Compound; Space group; Functional; Cell volume per atom [Å3/atom]; experimental value
Y5Hf3N8; R-3m; GGA-PBEsol; 13.0; -
SrMnGe2O6; C2/c, monoclinic; r²SCAN+U; 13.1; -
MgTiN2; R-3m, rhombohedral; optB86b-vdW; 9.8; -
ErNiSn; Pnma, orthorhombic; r²SCAN; 19.7; volume 19.88 Å³/atom (diffraction)
aluminum orthophosphate; P21, monoclinic; HSE; 16.0; AlPO4 (P3221): volume 12.88 Å³/atom (298 K, diffraction)
Sc5Rh2In4; Pbam, orthorhombic; r²SCAN; 20.5; -
Cu2HgGeTe3S; Cm, monoclinic; HSE; 26.5; -
HfSiAs; P4/nmm, tetragonal; r²SCAN; 17.6; -
Fe8Ga; R-3; r²SCAN; 11.9; -
TaSi; Immm, orthorhombic; r²SCAN; 16.4; -
CuCd2GaS4; Pmn21, orthorhombic; r²SCAN; 21.8; -
Hg2SnGeAs4; I-4, tetragonal; r²SCAN+rVV10; 26.5; -